When C [Fd-3m] is calculated with DFT-HSE06, the static dielectric constant is 5.6. Measurements on it find a static permittivity of 5.5 (diamond, 298 K). When powellite (calcium molybdenum oxide) is calculated with revPBE, the static dielectric constant is 13.6. As measured, it has a static permittivity of 10.79 (scheelite, tetragonal, ceramic, microwave dielectric measurement). We ran HSE06+D3 on tetragonal BaNd2ZnO5 [#140] and found that its static dielectric constant is 22.1. In the lab, it shows a static permittivity of 22.6 (ceramic, microwave frequency). We ran HSEsol on orthorhombic indium monoiodide [#63] and found that its static dielectric constant is 41.3. As measured, it has a static permittivity of 26 (orthorhombic, 298 K). When perovskite potassium trifluorozincate [#221] is calculated with r2SCANh, the static dielectric constant is 8.2. Experimentally, it has a static permittivity of 8.6 (single crystal, infrared reflectivity at room temperature). We ran revPBE on PrScO3 [Pnma] and found that its static dielectric constant is 29.7. Measurements on PrScO3 (Pnma) find a static permittivity of 29 (film, along b, microwave microscopy). We ran r2SCAN0 on Li2MoO4 [R-3] and found that its static dielectric constant is 5.2. In the lab, it shows a static permittivity of 5.61 (ceramic, microwave, cold sintered, 95.7% dense). When BGO (BGO) is calculated with RPBE, the static dielectric constant is 15.8. In experiments on it, the static permittivity is 16 (cubic, single crystal, unclamped). We ran r2SCAN+rVV10 on scheelite-type SrMoO4 [I41/a] and found that its static dielectric constant is 9.1. In experiments on it, the static permittivity is 9.49 (ceramic, microwave frequency). When chalcopyrite-type zinc silicon diphosphide is calculated with r2SCAN+rVV10, the static dielectric constant is 11.2. Measurements on it find a static permittivity of 11.2. When orthorhombic strontium diazide [#70] is calculated with DFT-r2SCAN, the static dielectric constant is 6.1. Measurements on it find a static permittivity of 8.3. When gadolinium orthoaluminate perovskite is calculated with r2SCAN+rVV10, with HSE06's ε∞, the static dielectric constant is 18.7. Experiment gives it a static permittivity of 18.4 (ceramic, at 10 GHz). When YAP (yttrium monoaluminate) is calculated with DFT-HSE06, the static dielectric constant is 16.6. As measured, it has a static permittivity of 16 (orthorhombic, at 1 MHz). We ran HSEsol on KTiO(AsO4) [Pna21] and found that its static dielectric constant is 17.1. In the lab, it shows a static permittivity of 18. When malayaite (CaSnSiO5) is calculated with revPBE+D3, the static dielectric constant is 21.1. Experimentally, it has a static permittivity of 11.4 (polycrystal, microwave dielectric measurement). We ran r2SCAN+rVV10 on cryolite (trisodium hexafluoroaluminate) and found that its static dielectric constant is 5.8. In the lab, Na3AlF6 (P21/c) shows a static permittivity of 8.1 (cryolite).